[r²SCAN+rVV10] BiCGa [R-3m, No. 166]: volume = 18 Å³/atom
[PBEsol] CoPt7 [I4/mmm, No. 139] (remark: not the ground state): volume = 15 Å³/atom
[rVV10] C26H34N4 [P-1]: volume = 8 Å³/atom; vs lab value: volume = 8.30 Å³/atom (173 K, diffraction)
[mBEEF] BrCl5Cs2Sn [I4mm, No. 107]: volume = 34 Å³/atom
[LDA] FePt4Zn [P4/mmm]: volume = 14 Å³/atom
[PET-OMat-S (machine-learned potential)] Cu2Si2U [I4/mmm, No. 139]: volume = 16 Å³/atom; vs lab value: volume = 15.75 Å³/atom (diffraction)
[MACE-MPA-0 (machine-learned potential)] C2Mg2NbZr3 [P-3m1, No. 164], P3m1 site ordering, fraction of unlike pairs = 0%: volume = 18 Å³/atom
[MS0] MoTi5 [P-3m1, No. 164]: volume = 17 Å³/atom
[HSE06] Ca2HfO4 [I4/mmm, No. 139]: volume = 14 Å³/atom
[revTPSS] WRu2Pt [Amm2], -3% biaxial strain in the (001) plane: volume = 14 Å³/atom
[HSE06+D3] BiSbS4 [P1], P1 order with 50% unlike pairs: volume = 24 Å³/atom
[SevenNet-l3i5 (machine-learned potential)] HfRh [Pm-3m, No. 221]: volume = 18 Å³/atom; vs lab value: volume = 16.80 Å³/atom (diffraction)
[r²SCAN+D3(BJ)-ATM] C11H7N [P21, No. 4]: volume = 10 Å³/atom; vs lab value: volume = 10.20 Å³/atom (100 K, diffraction)
[PET-OMat-S (machine-learned potential)] AuCuNi2Sn4 [P312, No. 149]: volume = 19 Å³/atom
[PET-OMAD-S (machine-learned potential)] CaGe2S3 [I4/mmm, No. 139]: volume = 20 Å³/atom
[PBEsol] AgCo4Fe [Pmm2, No. 25]: volume = 12 Å³/atom
[HSE06] C14 Laves phase Cr2Ti, at 3 GPa: volume = 13 Å³/atom; vs lab value: Cr2Ti (P63/mmc) at ambient pressure: volume = 14.05 Å³/atom (diffraction)
[r2SCAN] Ge2Si7Sn5 [R3m, No. 160], at 1 GPa: volume = 25 Å³/atom
[SevenNet-0 (machine-learned potential)] As4BiLa5 [I4/mmm, No. 139], -3% strain applied along the [110] axis: volume = 31 Å³/atom
[rVV10] C6H8N10O10 [P-1, No. 2], -1.6% (010) biaxial strain: volume = 10 Å³/atom; vs lab value: unstrained C6H8N10O10 (P-1): volume = 10.11 Å³/atom (173 K, diffraction)
[r²SCAN+D3(BJ)] TiMoS2Se2 [P3m1], +3% uniaxial strain along [11-20]: volume = 20 Å³/atom
[GFN1-xTB (tight binding)] AsGa6NP4 [P3m1, No. 156], at 2.5 GPa: volume = 21 Å³/atom
[EAM (force field)] Co3CuNi4 [Cm, No. 8], +1.5% (001) biaxial strain: volume = 11 Å³/atom
[EAM (force field)] Al5Cu2 [R-3m, No. 166], +1.6% (0001) biaxial strain: volume = 16 Å³/atom